Computed values

ZrTa$_2$Rh$_9$ intermetallic [No. 164], +2% uniaxial strain along [11-20], other dimensions held | vdW-DF3-opt2 | density of electronic states g(E) within roughly 0.4 eV on either side of the Fermi level: 0.728 states/eV per atom
vanadium nitride (V$_6$N) [No. 162] | r²SCAN-L | calculated electronic band gap: 0.00 eV
TaCo$_2$ intermetallic [No. 2] | DFT (r2SCAN) (remark: doubtful: the cell isn't fully relaxed) | average volume per atom: 12.9 Å³/atom; vs measured: TaCo2 (Fd-3m): volume 12.59 Å³/atom (diffraction)
Pd$_3$AgCu$_2$ intermetallic [No. 164], +1.2% shear strain between [11-20] and [0001] | EAM (force field) | E$_{strain}$: 0.227 meV atom⁻¹ | tangential stress: 0.424 GPa